Computed values

formula & symmetry & system & lab value & theory & remark & result \\
\hline
rhombohedral SnTiO3 & R-3m & in the ZnTiO3 lattice & - & LDA & doubtful: a control may not isolate what it is meant to, or may not be quite as described & calculated E_g^dir 0.717 eV \\
monoclinic Be2Sn2P3Bi & C2 & - & - & TPSSh & - & calculated E_g^dir 0.853 eV \\
monoclinic Li3BrICl & Cc & - & - & HSE06 & - & calculated E_g^dir 5.478 eV \\
anatase TiO2 & I4_1/amd & - & smallest direct gap 3.5 eV (anatase) & DD-PBE0 & - & calculated E_g^dir 3.927 eV \\
double perovskite Sr2AlTaO6 & Fm-3m & +3% biaxial strain in the (110) plane & - & v2-sregTM & - & calculated E_g^dir 3.505 eV \\
trigonal Al2NP & P3m1 & under biaxial strain of -0.5% in the (0001) plane & - & r2SCANh & - & calculated E_g^dir 0.682 eV \\
rhombohedral SrTe & R3m & - & SrTe (Fm-3m): smallest direct gap 3.6 eV (optical spectroscopy) & PBE0 & - & calculated E_g^dir 3.756 eV \\
trigonal HfPt2S5Se & P3m1 & - & - & HSE06+D3(BJ) & - & calculated E_g^dir 1.352 eV \\
half-Heusler ZrCoAs & - & under biaxial strain of +2.4% in the (001) plane & - & HSE06 & - & calculated E_g^dir 2.390 eV; E_strain 18.40 meV per atom; mean in-plane stress (negative in compression) 7.559 GPa \\
cubic Sr2AuP & Fm-3m & - & - & r2SCAN0 & - & calculated E_g^dir 2.135 eV \\
orthorhombic CaN6 & Fddd & in the SrN6 lattice & - & B3LYP+SOC & - & calculated E_g^dir 4.917 eV \\
vacancy-ordered double perovskite Rb2SnBr6 & - & under biaxial strain of +2.25% in the (001) plane & - & LDA & - & calculated E_g^dir 1.062 eV \\
rhombohedral CaAl2SnO6 & R3 & - & - & HSE06 & - & calculated E_g^dir 4.459 eV \\
tetragonal AgCd2AlTe4 & I-42m & under 4.5 GPa & - & HSE06 & - & calculated E_g^dir 2.087 eV \\
monoclinic Ca2HfSnO6 & C2/m & in the Sr2HfSnO6 lattice & - & PBEsol & - & calculated E_g^dir 3.652 eV \\
monoclinic Hf2ZrS4Se2 & Cm & - & - & HSE06+D3(BJ) & - & calculated E_g^dir 2.132 eV \\
rhombohedral BiSc3Te6 & R3m & - & - & HSE06 & - & calculated E_g^dir 1.435 eV \\
Li2NaAuO & P4/mmm & - & - & LDA & - & calculated E_g^dir 1.165 eV \\
layered LiNbO2 & - & -1% [11-20] uniaxial strain & - & HSE06 & - & calculated E_g^dir 2.337 eV \\
trigonal RbNaTeCl6 & P312 & - & - & DD-RSH-CAM & - & calculated E_g^dir 5.516 eV \\
rhombohedral Ga3AlBP5 & R3m & -0.75% [11-20] uniaxial strain & - & r2SCANh & - & calculated E_g^dir 1.559 eV; E_strain 0.504 meV per atom; axial stress under uniaxial loading (tensile positive) -1.165 GPa \\
orthorhombic Sc2AlN3 & Immm & +3.6% [010] uniaxial strain & - & LDA & - & calculated E_g^dir 1.604 eV \\
monoclinic Ga2Al2Te3S3 & Cm & - & - & HSE06 & - & calculated E_g^dir 1.734 eV \\
cubic LiTiRhPb & F-43m & in the LiZrRhPb lattice & - & DD-r2SCANH & - & calculated E_g^dir 1.608 eV \\
Tl2SeSO5 & P1 & on the lattice of Cs2SeSO5 & - & r2SCAN+rVV10 & - & calculated E_g^dir 3.666 eV \\
monoclinic B5P2AsBi2 & C2 & under 10 GPa & - & LC-ωPBE & - & calculated E_g^dir 6.332 eV \\
monoclinic In3AlP2Sb2 & Cm & - & - & B3PW91 & - & calculated E_g^dir 1.148 eV \\
CrP2 & P63/mmc & - & - & HSE06 & - & calculated E_g^dir 0.817 eV; harmonic mean of the directional hole effective masses 0.555 m_e \\
monoclinic TeO2 & C2 & - & TeO2 (alpha-TeO2 (paratellurite), P41212): smallest direct gap 3.79 eV (powder, diffuse reflectance spectroscopy) & LMBJ & - & calculated E_g^dir 4.191 eV \\
orthorhombic SnSiO4 & Cmmm & under biaxial strain of -1.5% in the (001) plane & - & QSGW & - & calculated E_g^dir 5.909 eV \\
K2GeH6 & Fm-3m & - & - & r2SCAN0 & - & calculated E_g^dir 3.396 eV \\
ZrHf2SSe5 & P3m1 & -1.5% uniaxial strain along [11-20], other dimensions held & - & LDA & doubtful: the gap is so narrow that the bands may be crossed or inverted & calculated E_g^dir 0.725 eV \\